rev-vdW-DF2 run on orthorhombic V2MoS8 (space group Cmm2, No. 35), 1.5 GPa finished: volume = 24 Å³/atom
DFT-r2SCAN run on Ag3PtGa3Ge2 (space group P-62m) finished: volume = 18 Å³/atom
DFT-r2SCAN run on orthorhombic Al3Ga4N4P3 (space group Imm2, No. 44) finished: volume = 15 Å³/atom
PBEsol+D3 run on tetragonal PbGeAs2 (space group P-4m2, No. 115) finished: volume = 28 Å³/atom
DFT-r2SCAN run on orthorhombic NbGeO4 (space group Cmmm, No. 65) finished: volume = 11 Å³/atom
DFT-r2SCAN run on rhombohedral WSi3C4 (space group R3m, No. 160) finished: volume = 11 Å³/atom
DFT-PBEsol run on monoclinic MgSbSe2I (space group C2/m, No. 12) finished: volume = 27 Å³/atom
MACE-MPA-0 (machine-learned potential) run on Y5SiSe4 (space group I4/m) finished: volume = 24 Å³/atom
SCAN run on B2 RuGa (space group Pm-3m), -0.75% biaxial strain in the (001) plane finished: volume = 13 Å³/atom [measured: unstrained RuGa (Pm-3m): volume 13.64 Å³/atom (diffraction)]
rev-vdW-DF2 run on monoclinic AgCuSe6 (space group C2/m, No. 12), -1% equibiaxial strain in (100) finished: volume = 24 Å³/atom
r²SCAN+rVV10 run on C11b Cr2Al (space group I4/mmm), +1% uniaxial strain along [100] finished: volume = 12 Å³/atom
DFT-r2SCAN run on monoclinic NaAgMnTe2 (space group Cm, No. 8), 1 GPa finished: volume = 27 Å³/atom
DFT-PBEsol run on HfZrTaNbSn2 (space group C2) finished: volume = 20 Å³/atom
EAM (force field) run on L12 TiPd3, -3.6% [111] uniaxial strain finished: volume = 16 Å³/atom [measured: unstrained TiPd3 (Pm-3m): volume 13.94 Å³/atom (diffraction)]
MACE-MPA-0 (machine-learned potential) run on triclinic ZnCuMo2O8 (space group P-1, No. 2), 16 GPa finished: volume = 10 Å³/atom
DFT-r2SCAN run on tetragonal La2FeIr4Pb3 (space group P-4m2, No. 115) finished: volume = 22 Å³/atom
MACE-MPA-0 (machine-learned potential) run on orthorhombic CaVO3 (space group Pnma, No. 62), 8 GPa finished: volume = 11 Å³/atom
PET-OMAD-S+D3(BJ) (machine-learned potential) run on monoclinic C5H4N2O2 (space group P21/m, No. 11), -2% [010] uniaxial strain finished: volume = 9 Å³/atom [measured: unstrained C5H4N2O2 (P21/m): volume 10.17 Å³/atom (293 K, diffraction)]
PET-MAD-S 1.6 (machine-learned potential) run on Rb2AgLaCl6 (space group Fm-3m), -1.5% biaxial strain in the (110) plane finished: volume = 32 Å³/atom
GFN1-xTB (tight binding) run on monoclinic ordered Ge1.25Si1.75C (space group Pm, No. 6), 5 GPa finished: volume = 16 Å³/atom
DFT-PBEsol run on monoclinic Cs2CaCd2S4 (space group C2/m, No. 12) finished: volume = 28 Å³/atom
PET-MAD-S 1.6 (machine-learned potential) run on trigonal Ca3Au2Zn2Sb4 (space group P-3m1, No. 164), +1.2% equibiaxial strain in (0001) finished: volume = 26 Å³/atom
PET-OMat-S+D3(BJ) (machine-learned potential) run on trigonal Cd3Hg2ZnTe6 (space group P3m1, No. 156) finished: volume = 34 Å³/atom
DFT-r2SCAN run on Nb8Ru3Zn (space group P4/mmm) finished: volume = 17 Å³/atom